PET-OMat-S (machine-learned potential) run on Hf4AlGeC2 (space group P-6m2) finished: lowest zone-center optical phonon frequency (negative if imaginary) = 54.22 cm^-1
r2SCAN run on Al4PAs3 (space group Amm2), (001) plane strained biaxially by -1.6% finished: theoretical band gap E_g = 1.50 eV
PBE+U run on BaMn2O4 (space group Cmcm) finished: E_form = -2.27 eV atom⁻¹
optB88-vdW run on SiGe (space group Cm) finished: shear modulus (VRH average) = 55.34 GPa, isotropic Young's modulus in the Voigt–Reuss–Hill (VRH) scheme = 131.8 GPa, VRH Poisson's ratio = 0.191, empirically estimated Vickers hardness = 8.356 GPa, speed of sound (longitudinal, polycrystalline) = 6.193 km s⁻¹
RPBE run on TaNb2P3 (space group Amm2) finished: near-Fermi-level density of states (DOS, window half-width ≈ 0.2 eV) = 0.209 states/eV per atom
PBE+rVV10L run on Ni2GeSi (space group Pmc21), -3% biaxial strain in the (001) plane finished: theoretical band gap E_g = 0.00 eV
r2SCAN run on CaMnO2 (space group I41/amd) finished: maximum local spin moment = 4.274 μB
r2SCAN run on BiFe2SbO6 (space group Cm) finished: maximum local spin moment = 4.081 μB
PBEsol run on Ga2Al2SbPAs2 (space group Ama2) finished: electron band mass = 0.14 m_0
PBE run on B2 GdZn finished: net magnetic moment μ = 3.77 Bohr magnetons per atom [measured: net moment 3.68 μB/atom (at 5 K, from magnetisation curves, on a polycrystal)]
vdW-DF-C09 run on Ba2SnGeF8 (space group P4mm) finished: electron band mass = 0.68 m_0
PBE run on Nb3MoN4 (space group Pm-3m) (remark: doubtful) finished: near-Fermi-level density of states (DOS, window half-width ≈ 0.2 eV) = 0.527 states/eV per atom
PET-MAD-S 1.6 (machine-learned potential) run on Ba3SrTa2O9 (space group P-3m1), (11-20) plane strained biaxially by +0.8% finished: elastic strain energy = 1.051 meV per atom, average in-plane normal stress (+ tensile, − compressive) = 1.338 GPa
PBE run on Li6ZnO4 (space group P42/nmc), +1.5% biaxial strain in the (001) plane (remark: without LO-TO splitting) finished: highest Γ-point phonon frequency = 663 cm^-1
AM05 run on TaInS2 (space group P-6m2), +1.5% strain applied along the [1-100] axis finished: near-Fermi-level density of states (DOS, window half-width ≈ 0.2 eV) = 0.315 states/eV per atom, Fermi velocity averaged over the Fermi surface = 5.099 10⁵ m/s
MACE-MPA-0 (machine-learned potential) run on Pb2B2O5 (space group P-1) finished: V/N = 15.2 Å³/atom
PET-OMat-S (machine-learned potential) run on Si3Sb4 (space group P63/m) finished: V/N = 33.0 Å³/atom
PBE+D3(BJ) run on Hf2ZrS6 (space group P-3m1) finished: E_form = -1.69 eV atom⁻¹
PBE run on Nb5Mn5Si6 (space group P31m), at p = 2 GPa finished: change in cell volume = -1.260 %
PBEsol run on RuAl2 (space group I4/mmm), +2% uniaxial strain along [100] (remark: without LO-TO splitting) finished: highest Γ-point phonon frequency = 449 cm^-1
PBE run on Pb2SSe (space group Pmm2) finished: V/N = 28.8 Å³/atom
GW (G0W0@PBE) run on MgCdZnO3 (space group P-3m1) finished: theoretical band gap E_g = 2.25 eV
PBE+D3(BJ) run on InBSb2 (space group P3m1), (11-20) plane strained biaxially by -0.8% (remark: doubtful: the k-mesh, or the interpolation on it, may be too coarse) finished: near-Fermi-level density of states (DOS, window half-width ≈ 0.2 eV) = 0.241 states/eV per atom
PBE run on La3Sc2As5 (space group C2/m), at 6 GPa finished: near-Fermi-level density of states (DOS, window half-width ≈ 0.2 eV) = 0.156 states/eV per atom
PET-OMAD-S (machine-learned potential) run on orthorhombic BaF2 (space group Pnma) (remark: without LO-TO splitting) finished: highest Γ-point phonon frequency = 326 cm^-1 [measured: BaF2 (fluorite, Fm-3m): highest zone-centre phonon 240.9 cm⁻¹ (single crystal, 300 K, Raman spectroscopy)]
PBEsol run on AuHgPbP2 (space group Cm) finished: shortest Pb–X distance (X in the first shell) = 2.893 angstrom, longest Pb–neighbour distance in the first coordination sphere = 3.654 angstrom
PBEsol run on Ta3NbS10 (space group Pmm2) finished: ρ = 4.732 g/cm3, avg. NN distance r_NN = 2.349 angstrom, lattice parameter along the a axis = 4.721 angstrom, cell length b = 4.808 angstrom, c = 14.78 angstrom, average S-site bond length (first coordination sphere) = 2.409 angstrom
MACE-MPA-0 (machine-learned potential) run on TiIr3Al8 (space group Cmmm) finished: shear modulus (VRH average) = 58.53 GPa, isotropic Young's modulus in the Voigt–Reuss–Hill (VRH) scheme = 153.3 GPa
PBE run on SrAsFeReO6 (space group R3) finished: ρ = 6.235 g/cm3, avg. NN distance r_NN = 1.966 angstrom, lattice parameter along the a axis = 5.686 angstrom, c = 14.28 angstrom, average distance from the Re site to its 3 nearest neighbors = 1.892 angstrom
HSE06@PBE run on Sn2SeTe, sheet, +1% biaxial strain in its plane (remark: doubtful: the k-points may have missed a band edge, or a crossing of bands) finished: CBM depth below vacuum = 3.28 eV
r2SCAN+rVV10 run on MoReS4 (space group P-3m1), at p = 2 GPa finished: near-Fermi-level density of states (DOS, window half-width ≈ 0.4 eV) = 0.416 states/eV per atom
PBE+D3(BJ) run on SnCdO2 (space group P4mm), at 6 GPa (remark: doubtful: the gap is so narrow that the bands may be inverted) finished: electron band mass = 0.67 m_0